First-principles data

TiCoSi (P-62m) by DFT (PBE) => unit cell dimension a 6.023 Å, unit-cell parameter c 3.715 Å, theoretical density 5.757 g/cm³, mean nearest-neighbour (NN) spacing 2.415 Å, distance from silicon to the closest atom in its first coordination shell 2.329 Å, longest Si bond length in the first coordination shell 2.616 Å
KS (P-62m) by DFT (PBE) => enthalpy of formation -0.94 eV/atom [lab value: formation enthalpy = -432 kJ/mol for K2S2 (powder, 298.15 K, National Bureau of Standards selected value from evaluated thermochemical measurements)]
Ge3As4 (P63/m) by DFT (PBE) (remark: without LO-TO splitting) => highest Γ-point phonon frequency 260 cm-1
Sr5FeCr4O14 (P-3m1) by PBE+U => enthalpy of formation -2.56 eV/atom